Simulation summary

Zr₂In₂Ag₂Te₃Se₃ (Pm, no. 6) by PET-MAD-S 1.6 (machine-learned potential) -> incompressibility 31 GPa
Sr₃Na₃AsSb₂ (P-62m, no. 189), at p = 4.5 GPa by vdW-DF2 -> lowest zone-center optical phonon frequency (negative if imaginary) 93.32 cm^-1
SnGeSi₄ (Imm2, no. 44) by PET-OMAD-S (machine-learned potential) -> Debye temperature Θ_D from the average sound velocity 376.0 K
SnPdSb₂ (Cmmm, no. 65) by DFT-LDA -> atomic volume 23.9 Å³ per atom
GaMg₂AuO₄ (I-42m, no. 121), in the unit cell of AgMg₂GaO₄ by GGA-PBEsol -> electronic density of states near the Fermi level (within about 0.2 eV) 0.155 states/eV per atom
W₂V₅Hf (I4/mmm, no. 139) by PET-MAD-S 1.6 (machine-learned potential) -> lowest zone-center optical phonon frequency (negative if imaginary) 116.4 cm^-1
LiGdO₂ (R-3m, no. 166) by PBEsol+SOC -> reciprocal of the direction-averaged inverse hole effective mass 1.343 mₑ, largest single-site spin moment (m_max) 6.729 Bohr magnetons, maximum absolute local orbital moment 0.019 Bohr magnetons
Nb₂LuK₃O₈ (P-3m1, no. 164) by r2SCAN+D3(BJ)-ATM -> formation enthalpy -2.85 eV per atom
CoSb2-type iridium pernitride, +1.2% biaxial strain parallel to (010) by DFT-LDA -> calculated band gap E_g 0.29 eV
LaAuO3 (R-3c) by SevenNet-l3i5 (machine-learned potential) -> formation enthalpy -1.63 eV per atom
AlB2-type zirconium diboride, shear strain of +2.25% between the [11-20] and [1-100] directions by HSE12+SOC -> electronic density of states near the Fermi level (within about 0.2 eV) 0.077 states/eV per atom, ΔE vs. the undeformed cell 4.588 meV per atom, shear stress σ_s 6.478 GPa
BaGa2Sn3 (P6/mmm) by GGA-PBEsol (remark: doubtful) -> electronic density of states near the Fermi level (within about 0.2 eV) 0.459 states/eV per atom
diamond-structure metallic lead (Fd-3m, no. 227) by HSE -> atomic volume 41.7 Å³ per atom; vs expt.: Pb (Fm-3m): volume 30.32 Å³/atom (diffraction)
Ti₆Si₂P (P-62m, no. 189) by GGA-PBEsol -> elastic constant C33 224.2 GPa, elastic constant C44 106.5 GPa, Poisson's ratio from the Hill-averaged bulk and shear moduli 0.253, longitudinal wave velocity of the polycrystalline aggregate 7.812 km s⁻¹, S-wave velocity of the polycrystalline material 4.492 km s⁻¹, Debye temperature Θ_D from the average sound velocity 602.9 K
MoZnCdMgO₆ (R3, no. 146) by DD-RSH-CAM -> calculated direct gap E_g,dir 4.493 eV
AlInCu₂Te₄ (I-4, no. 82) by PET-MAD-S 1.6+D3(BJ) (machine-learned potential) -> atomic volume 28.3 Å³ per atom